Computed values

Crystal & Symmetry & Case & measured & Functional & Remark & Result \\
\hline
rubidium potassium copper chloride RbK2Cu3Cl6 & C2/m & - & - & DFT (r2SCAN) & - & average ε∞ 2.212; mean long-wavelength refractive index 1.487 \\
CdHgMg2S2Se2 & Pmm2 & (010) in-plane biaxial strain of +1.5% & - & DFT (PBEsol) & doubtful & average ε∞ 6.302; mean long-wavelength refractive index 2.510 \\
magnesium titanium tin oxide Mg2TiSnO6 & R3 & - & - & SG4 & - & average ε∞ 4.365; mean long-wavelength refractive index 2.089; birefringence Δn (ne − no) -0.208 \\
ordered AgBr0.75Cl0.25 & Amm2 & - & - & DFT (PBEsol) & doubtful & average ε∞ 4.477; mean long-wavelength refractive index 2.116 \\
wurtzite zinc telluride & - & - & ZnTe (F-43m): electronic permittivity = 7.28, refractive index = 2.98 (at 632 nm) & DFT (PBEsol) & doubtful & average ε∞ 8.767; mean long-wavelength refractive index 2.961 \\
BeCdSe2 & Cm & - & - & r²SCAN+D3(BJ)-ATM & - & average ε∞ 6.150; mean long-wavelength refractive index 2.480 \\
barium zirconium nitride BaZrN2 & P4/nmm & at a pressure of 4 GPa & - & BLYP & doubtful & average ε∞ 7.333; mean long-wavelength refractive index 2.708 \\
lanthanum yttrium copper sulfide LaYCu2S4 & P-3m1 & (11-20) in-plane biaxial strain of +1.5% & - & DFT (PBEsol) & - & average ε∞ 5.735; mean long-wavelength refractive index 2.395 \\
lithium beryllium sulfide Li2BeS2 & Ibam & - & - & DFT (r2SCAN) & - & average ε∞ 4.330; mean long-wavelength refractive index 2.081 \\
GaPS2Se2 & C2 & - & - & N12 & - & average ε∞ 6.004; mean long-wavelength refractive index 2.450 \\
BeZnSi2As4 & I-4 & - & - & DFT (PBEsol) & doubtful & average ε∞ 11.93; mean long-wavelength refractive index 3.454 \\
ferroelectric LiTaO3 & R3c & +0.8% biaxial strain in the (10-10) plane & unstrained LiTaO3 (R3c): electronic permittivity = 4.73 (single crystal, at 500 nm, in the basal plane, square of index near 500 nm, not long-wavelength limit), refractive index = 2.18 (single crystal, at 633 nm, listed as n0) & r²SCAN+D3(BJ) & - & average ε∞ 4.606; mean long-wavelength refractive index 2.146 \\
rocksalt lead telluride & - & uniaxial ε_[110] = +2.25%, ε⊥ = 0 & unstrained PbTe (Fm-3m): refractive index = 5.48 (at 18520 nm); unstrained PbTe (rock-salt, Fm-3m): electronic permittivity = 32.6 & DFT (r2SCAN) & doubtful & average ε∞ 22.05; mean long-wavelength refractive index 4.695 \\
magnesium cadmium zinc selenide Mg2CdZn3Se6 & P3m1 & - & - & DFT (PBEsol) & doubtful & average ε∞ 6.411; mean long-wavelength refractive index 2.532 \\
CsKRb2Li4Te4 & I4mm & +0.75% biaxial strain in the (001) plane & - & HLE16 & - & average ε∞ 3.542; mean long-wavelength refractive index 1.882; birefringence Δn (ne − no) -0.076 \\
Au2BaS3SeSi & P1 & - & - & r²SCAN+D3(BJ)-ATM & - & average ε∞ 5.864; mean long-wavelength refractive index 2.422 \\
sodium lithium gold carbide Na2LiAu3C6 & R32 & - & - & DFT (PBEsol) & - & average ε∞ 4.712; mean long-wavelength refractive index 2.171 \\
thortveitite-type scandium disilicate & - & - & refractive index = 1.756 (thortveitite, single crystal, at 589 nm, least principal value) & DFT (r2SCAN) & - & average ε∞ 3.335; mean long-wavelength refractive index 1.826 \\
cesium rubidium calcium iodide CsRbCaI4 & I4mm & - & - & DFT (PBEsol) & - & average ε∞ 3.218; mean long-wavelength refractive index 1.794; birefringence Δn (ne − no) -0.011 \\
CdS3SeZn3 & R3m & - & - & r²SCAN+D3(BJ)-ATM & - & average ε∞ 5.682; mean long-wavelength refractive index 2.384 \\
KO2Sb & C2/c & - & - & PBEsol+D3(BJ) & - & average ε∞ 3.802; mean long-wavelength refractive index 1.950 \\
AlInO7Si2 & C2 & - & - & SG4 & - & average ε∞ 3.336; mean long-wavelength refractive index 1.827 \\
Al4PAsSb2 & I-4 & - & - & DFT (PBEsol) & doubtful & average ε∞ 10.70; average lattice thermal conductivity at 300 K 25.46 W/(m K); κL perpendicular to c at 300 K 26.45 W/(m K); lattice thermal conductivity κL along c at 300 K 23.47 W/(m K); mean phonon thermal conductivity κph at 300 K, excluding phonon-isotope scattering 25.88 W/(m K); mean long-wavelength refractive index 3.271 \\
aluminum monoxide & Immm & - & - & DFT (r2SCAN) & - & average ε∞ 4.225; mean long-wavelength refractive index 2.055 \\